First-principles data

Q: What does HSE06+D3 give for LaIrI (P-3m1)?
A: The calculated electronic band gap is 0.00 eV.

Q: What does PBE give for HfTa2V6 (Imma)?
A: The shear modulus G is 26 GPa and the E is 75 GPa.

When In2Te3 (F-43m) is measured, the volume is 35.18 Å³/atom (diffraction).
Q: What does r2SCAN+rVV10 give for In2Te3 (I-4)?
A: The average volume per atom is 38.4 Å3/atom.

Q: What does r2SCAN give for CaSiF6 (R-3)?
A: The average volume per atom is 13.5 Å3/atom.